{"formula": "Ti₅Al₂C₃", "sg": "R-3m, #166", "case": "+2% biaxial strain in the (11-20) plane, other dimensions held", "xc": "SevenNet-l3i5 (machine-learned potential)", "E_strain [meV per atom]": 11.30, "half-trace of the in-plane stress tensor (compression negative) [GPa]": 6.532}
{"formula": "C₅H₅NO₃S", "sg": "P2₁/c, #14", "case": "at 6 GPa", "xc": "vdW-DF-C09", "remark": "doubtful", "hole effective mass (harmonic mean over directions) [mₑ]": 5.774}
{"formula": "LaIr₂GeSi", "sg": "I4mm, #107", "xc": "LAK", "atomic volume [Å³/atom]": 18.6}
{"formula": "Fe₂Ni₉Pb", "sg": "P4/mmm, #123", "xc": "MACE-MPA-0 (machine-learned potential)", "elastic stiffness c44 [GPa]": 96.13, "VRH Poisson's ratio": 0.305, "longitudinal sound velocity v_l (polycrystalline) [km s⁻¹]": 5.386, "transverse acoustic velocity v_T in polycrystalline form [km s⁻¹]": 2.852, "elastic-constant Debye temperature T_D [K]": 414.4}
{"formula": "Ge7Se6Te", "sg": "C2/m", "case": "at 1.5 GPa", "xc": "r²SCAN", "theoretical E_g [eV]": 0.00}
{"formula": "CdZnO₂", "sg": "I-42d, #122", "xc": "WC", "remark": "doubtful: it includes the strain energy of another functional's geometry", "E_f [eV per atom]": -1.37}
{"formula": "U₂Fe₃Al", "sg": "P6₃/mmc, #194", "xc": "OFR2", "remark": "doubtful", "net spin moment [μB per atom]": 0.28}
{"formula": "Au₂Ag₂SnBi", "sg": "Cmcm, #63", "xc": "GGA-PBEsol", "atomic volume [Å³/atom]": 20.6}
{"formula": "SnCl₂", "sg": "P-3m1, #164", "measured": "SnCl2 (Pnma): volume 26.49 Å³/atom (diffraction)", "xc": "r²SCAN+rVV10", "atomic volume [Å³/atom]": 29.5}
{"formula": "Ag₄InGa", "sg": "Cmcm, #63", "case": "-1.5% biaxial strain in the (100) plane", "xc": "HSE", "theoretical E_g [eV]": 0.00}
{"formula": "Au₂InBi₃", "sg": "Amm2, #38", "xc": "GGA-PBEsol", "atomic volume [Å³/atom]": 25.4}
{"formula": "Ti₃Co₃RhAl", "sg": "C222₁, #20", "xc": "GGA-PBEsol", "N(E) within ~0.4 eV of E_F [states/eV per atom]": 0.935, "spin polarisation near the Fermi level [%]": 15.96, "maximum local spin moment [μB]": 0.818}
{"formula": "MgIrSn₂", "sg": "Cmcm, #63", "xc": "LDA", "N(E) within ~0.2 eV of E_F [states/eV per atom]": 0.297}
{"formula": "BiNS₂F₆", "sg": "Cmmm, #65", "xc": "PBEsol+D3", "theoretical minimum vertical band gap [eV]": 2.186}
{"formula": "CaNi2As2", "sg": "P4/nmm", "case": "-4.5% biaxial strain in the (001) plane", "xc": "BLYP", "remark": "doubtful: the k-mesh, or the interpolation on it, may be too coarse", "N(E) within ~0.2 eV of E_F [states/eV per atom]": 0.567}
{"formula": "Y₃ScS₄", "sg": "Pm-3m, #221", "xc": "GGA-PBEsol", "N(E) within ~0.4 eV of E_F [states/eV per atom]": 0.458}
{"formula": "AsCl₃", "sg": "R-3, #148", "case": "at 4 GPa", "xc": "HSE06+D3", "atomic volume [Å³/atom]": 24.0}
{"formula": "Ta₂MoS₆", "case": "ultrathin sheet", "xc": "GGA-PBEsol", "work function Φ [eV]": 5.99}
{"formula": "Cr₅Al₂CN₂", "sg": "R-3m, #166", "case": "spins alternating (11-20) planes", "xc": "HSE", "theoretical E_g [eV]": 0.00}
{"formula": "Ni₃Al₅", "sg": "Cmmm, #65", "xc": "r²SCAN", "N(E) within ~0.4 eV of E_F [states/eV per atom]": 0.277}
{"formula": "Ti5NbFe6", "sg": "Immm", "xc": "v2-sregTM", "N(E) within ~0.4 eV of E_F [states/eV per atom]": 0.655, "spin polarisation near the Fermi level [%]": 22.42, "maximum local spin moment [μB]": 0.160}
{"formula": "TaIr", "sg": "Pm-3m, #221", "xc": "r²SCAN", "ρ [g/cc]": 18.97, "mean nearest-neighbor separation [Å]": 2.768, "lattice parameter a [Å]": 3.196, "average Ir-site bond length (8 nearest neighbors) [Å]": 2.768}
{"formula": "Re3Se2Te4", "sg": "P-6m2", "case": "on the lattice of W3Se2Te4", "xc": "r²SCAN+rVV10", "mean nearest-neighbor separation [Å]": 2.637, "average Re-site bond length (6 nearest neighbors) [Å]": 2.637}
{"formula": "ZnAuAlTe₄", "sg": "I-4, #82", "xc": "GGA-PBEsol", "N(E) within ~0.2 eV of E_F [states/eV per atom]": 0.726}